Formula & Space group & Case & expt. & Method & Remark & Result \\
\hline
Mg$_4$TeSe$_3$ & Pm-3m & (111)-plane biaxial strain: -1% & - & HISS & - & calculated bandgap 2.4 eV \\
GaSnSe3 & P-31m & -0.75% biaxial strain in the (0001) plane & - & HISS & - & calculated minimum direct band gap 1.320 eV \\
Cu$_2$HgZrSe$_2$Te$_2$ & Fmm2 & (100)-plane biaxial strain: -1% & - & r²SCAN & - & V/N 27 A^3/atom \\
ScNb$_2$Mg & P4/mmm & - & - & HSE06 & doubtful: the average over energy may be far from the value at the Fermi level itself, and can even change the other way & density of states within about 0.2 eV of the Fermi energy 0.854 states/eV per atom \\
Sn$_3$SiGe & R3m & - & - & PBEsol+D3 & doubtful: it includes the strain energy of another functional's geometry & E$_f$ 0.1 eV/atom \\
SrMgO$_2$ & P4/nmm & - & - & SevenNet-l3i5 (machine-learned potential) & - & V/N 14 A^3/atom \\
Cd$_4$SSe$_2$Te & Pmm2 & - & - & PBEsol & - & lowest ω$_{opt}$(Γ) (< 0 if imaginary) 31.51 1/cm; average κ$_L$ at 300 K 4.239 W/m·K; κ$_l$,avg (300 K, no isotope scattering) 4.295 W/m·K \\
NiPTe & P3m1 & - & - & revTPSS & - & calculated bandgap 0.0 eV \\
FeCu4S4 & I-42m & +1% uniaxial strain along [001] & - & PBEsol+DMFT & - & largest persistent d-electron local moment in the paramagnet 2.817 μ_B; max. d-shell μ$_{inst}$ 3.018 μ_B \\
K$_2$Na$_2$GeO$_4$ & C2/m & - & - & SevenNet-l3i5+D3(BJ) (machine-learned potential) & - & V/N 15 A^3/atom \\
K$_2$HfTeO$_6$ & Fm-3m & uniaxial strain ∥ [001]: -2.4% & - & r2SCAN+D3(BJ) & - & lowest ω$_{opt}$(Γ) (< 0 if imaginary) 120.8 1/cm; mean electronic dielectric constant ε$_∞$ 3.813; orientationally averaged refractive index in the long-wavelength limit 1.953; linear birefringence (e-ray index minus o-ray index) -0.009 \\
NbSi$_5$C$_4$Ge$_2$ & P3m1 & - & - & r²SCAN & without LO-TO splitting & highest Γ-point phonon frequency 837 1/cm \\
Sc$_2$GeSb$_2$Te$_7$ & P-3m1 & (0001)-plane biaxial strain: -1% & - & LDA & - & strain energy E$_s$ 1.540 meV per atom; mean in-plane stress σ$_∥$ (positive = tensile) -0.801 GPa \\
Ga$_2$AlBAs$_4$ & P3m1 & - & - & PET-OMat-S (machine-learned potential) & - & lowest ω$_{opt}$(Γ) (< 0 if imaginary) 50.02 1/cm \\
TiSiC2 & P-4m2 & - & - & LDA (VWN) & doubtful: the gap is so narrow that the bands may be inverted & effective mass of electrons 0.46 m_0 \\
Sn3Ge4C & P3m1 & +2% uniaxial strain along [0001], other dimensions held & - & r²SCAN & without LO-TO splitting & highest Γ-point phonon frequency 550 1/cm \\
body-centered cubic vanadium & - & uniaxial strain ∥ [111]: -0.75% & unstrained V (Im-3m): plasma energy 5.16 eV (Drude fit by eye to infrared optical constants), plasma energy 5.2 eV & AM05 & - & average Fermi velocity 4.070 10⁵ m/s; direction-averaged Drude plasma frequency 8.420 eV; ab-plane unscreened plasma frequency 8.421 eV; c-axis Drude plasma frequency 8.418 eV; mean ρ$_0$ × λ over crystal directions 3.386 10⁻¹⁶ Ω m²; ρλ perpendicular to the c-axis 3.378 10⁻¹⁶ Ω m² \\
4H-silicon carbide & - & uniaxial strain ∥ [11-20]: +1.6% & unstrained SiC (4H, P63mc): a = 3.073, c = 10.05 Å; unstrained SiC (mixed 4H and 6H, P63mc): density 3.21 g/cm³ (ceramic, sintered with 1.5 wt% C added, about 0.6 wt% O in powder) & r²SCAN & - & unit cell dimension a 3.082 angstrom; c lattice constant 10.06 angstrom; mass per unit volume 3.188 g/cm³; average nearest-neighbor distance 1.885 angstrom; distance from silicon to the closest atom in its first coordination shell 1.884 angstrom; maximum first-shell Si–neighbour separation r$_{max}$ 1.899 angstrom \\
Ba2C2Te & C2/m & - & - & PBEsol & - & polycrystalline transverse sound velocity 1.425 km s⁻¹; Debye temperature Θ$_D$ from the average sound velocity 153.9 K \\
RuNO2F6 & Cmmm & at 6 GPa & - & SevenNet-0+D3(BJ) (machine-learned potential) & without LO-TO splitting & highest Γ-point phonon frequency 2531 1/cm \\
GaAl$_4$N$_5$ & Imm2 & uniaxial strain ∥ [100]: +0.5% & - & r²SCAN & - & unit cell dimension a 3.123 angstrom; cell parameter along the b axis 15.55 angstrom; c lattice constant 4.379 angstrom; mass per unit volume 3.867 g/cm³; average nearest-neighbor distance 1.893 angstrom; distance from gallium to the closest atom in its first coordination shell 1.946 angstrom \\
Hf8Co2MgAg & I4/mmm & - & - & r2SCAN+rVV10 & - & calculated bandgap 0.0 eV \\
NbPt2Cu & Pmmm & on the lattice of WPt2Cu & - & LDA & - & density of states within about 0.2 eV of the Fermi energy 0.536 states/eV per atom; average Fermi velocity 5.654 10⁵ m/s \\
SrBrCl & F-43m & - & - & SCAN0 & - & calculated bandgap 6.9 eV \\